DFT results

## TaPt2Ag (I4/mmm, No. 139), lattice fixed to that of HfPt2Ag
LDA (VWN) results
density of states N(E) averaged over approximately EF ± 0.2 eV: 0.617 states/eV per atom
average band velocity magnitude at EF: 2.572 10⁵ m/s

## L12 lanthanum tristannide
DFT-PBEsol results
remark: doubtful
density of states N(E) averaged over approximately EF ± 0.2 eV: 0.591 states/eV per atom

## MgMnCo2 (P4/mmm, No. 123), -2.25% (001) biaxial strain
r²SCAN+SOC results
density of states N(E) averaged over approximately EF ± 0.2 eV: 0.784 states/eV per atom
largest on-site spin moment: 2.569 μ_B
largest orbital moment magnitude on any atom: 0.019 μ_B

## Ca2Mg3Cu (R-3m, No. 166)
AM05 results
density of states N(E) averaged over approximately EF ± 0.2 eV: 0.687 states/eV per atom

## lanthanum digermanide (R-3m, No. 166)
DFT-PBEsol results
density of states N(E) averaged over approximately EF ± 0.2 eV: 0.596 states/eV per atom
average band velocity magnitude at EF: 4.509 10⁵ m/s
free-carrier plasma energy averaged over all directions: 3.868 eV
free-carrier plasma energy in the ab plane: 4.233 eV
Drude plasma energy ħω_p along the c axis: 3.009 eV
direction-averaged ρλ: 16.18 10⁻¹⁶ Ω m²

## Zr3WSi2 (Fmm2, No. 42)
TM results
density of states N(E) averaged over approximately EF ± 0.2 eV: 0.595 states/eV per atom

## MoMn2Pt (P4/mmm, No. 123), lattice fixed to that of CrMn2Pt
WC results
density of states N(E) averaged over approximately EF ± 0.2 eV: 0.756 states/eV per atom
average band velocity magnitude at EF: 4.170 10⁵ m/s
DOS spin polarization near EF: -20.21 %
largest on-site spin moment: 0.975 μ_B

## NbPt3 (Pm-3m, No. 221), +0.5% (001) biaxial strain
DFT (LDA) results
density of states N(E) averaged over approximately EF ± 0.2 eV: 1.377 states/eV per atom
average band velocity magnitude at EF: 2.339 10⁵ m/s

## La2NiO2 (I4/mmm)
DFT-HSE06 results
density of states N(E) averaged over approximately EF ± 0.2 eV: 0.241 states/eV per atom
DOS spin polarization near EF: 8.10 %
largest on-site spin moment: 1.026 μ_B

## YNi2Al3 (P6/mmm, No. 191), lattice fixed to that of YPd2Al3
DFT-r2SCAN results
density of states N(E) averaged over approximately EF ± 0.2 eV: 0.517 states/eV per atom
largest on-site spin moment: 0.000 μ_B

## Sc3Au (Pm-3n, No. 223)
DFT-PBEsol results
density of states N(E) averaged over approximately EF ± 0.2 eV: 1.536 states/eV per atom
GH: 20.30 GPa
Young's modulus (Voigt–Reuss–Hill average): 56.21 GPa
stiffness matrix element C11: 120.0 GPa
stiffness matrix element C12: 61.89 GPa
stiffness matrix element C44: 15.91 GPa

## ZrNi2Cu3 (P6/mmm, No. 191)
DFT-PBEsol results
density of states N(E) averaged over approximately EF ± 0.2 eV: 0.542 states/eV per atom
GH: 76.95 GPa
Young's modulus (Voigt–Reuss–Hill average): 201.5 GPa
stiffness matrix element C11: 294.4 GPa
stiffness matrix element C12: 129.6 GPa
stiffness matrix element C13: 108.7 GPa

## NbVC (Cmmm, No. 65)
r²SCAN+SOC results
density of states N(E) averaged over approximately EF ± 0.2 eV: 0.594 states/eV per atom

## ZrNbRuC (P63mc, No. 186)
DFT-HSE06 results
density of states N(E) averaged over approximately EF ± 0.2 eV: 0.383 states/eV per atom

## ordered Rb0.5Cs0.5O3 (Cmmm, No. 65)
vdW-DF3-opt2 results
density of states N(E) averaged over approximately EF ± 0.2 eV: 1.474 states/eV per atom

## ScAu5 (F-43m, No. 216)
DFT-PBEsol results
density of states N(E) averaged over approximately EF ± 0.2 eV: 0.549 states/eV per atom
GH: 38.98 GPa
Young's modulus (Voigt–Reuss–Hill average): 107.6 GPa
stiffness matrix element C11: 189.2 GPa
stiffness matrix element C12: 130.5 GPa
stiffness matrix element C44: 47.14 GPa

## FeO (P42/mmc)
DFT-r2SCAN results
remark: not the ground state; doubtful: the cell isn't fully relaxed
density of states N(E) averaged over approximately EF ± 0.2 eV: 0.606 states/eV per atom
average band velocity magnitude at EF: 2.253 10⁵ m/s
DOS spin polarization near EF: -50.67 %
largest on-site spin moment: 3.417 μ_B
measured: FeO (Fm-3m): ordered moment 4.03 μB (for Fe, for the composition Fe₀.₉₉O, at 8 K, by neutron diffraction, on a powder)

## ordered AlSnSe1.5S0.5 (Fmm2, No. 42), -1.5% [010] uniaxial strain
HISS results
density of states N(E) averaged over approximately EF ± 0.2 eV: 0.213 states/eV per atom
strain energy per atom: 0.408 meV per atom
axial stress under uniaxial loading (tensile positive): -0.438 GPa

## C2Si3 (C2/m, No. 12)
DFT (LDA) results
density of states N(E) averaged over approximately EF ± 0.2 eV: 0.114 states/eV per atom

## TiTaNb2 (F-43m, No. 216), lattice fixed to that of TiTaW2
DFT-r2SCAN results
density of states N(E) averaged over approximately EF ± 0.2 eV: 1.588 states/eV per atom
average band velocity magnitude at EF: 4.565 10⁵ m/s
free-carrier plasma energy averaged over all directions: 8.349 eV
direction-averaged ρλ: 3.887 10⁻¹⁶ Ω m²

## trigonal barium silicide (P-3m1, No. 164), 2 GPa
DFT (LDA) results
density of states N(E) averaged over approximately EF ± 0.2 eV: 0.378 states/eV per atom

## La6MnZnN2 (I4/mmm, No. 139)
DFT-r2SCAN results
density of states N(E) averaged over approximately EF ± 0.2 eV: 0.733 states/eV per atom
DOS spin polarization near EF: -28.47 %
largest on-site spin moment: 4.557 μ_B

## LaNiRuSn2 (I-4m2)
LDA (VWN) results
density of states N(E) averaged over approximately EF ± 0.2 eV: 0.852 states/eV per atom

## gamma-MoC (P-6m2), +1% biaxial strain in the (0001) plane
DFT-HSE06 results
density of states N(E) averaged over approximately EF ± 0.2 eV: 0.160 states/eV per atom
average band velocity magnitude at EF: 6.294 10⁵ m/s
strain energy per atom: 5.587 meV per atom
mean in-plane stress σ∥ (positive = tensile): 8.615 GPa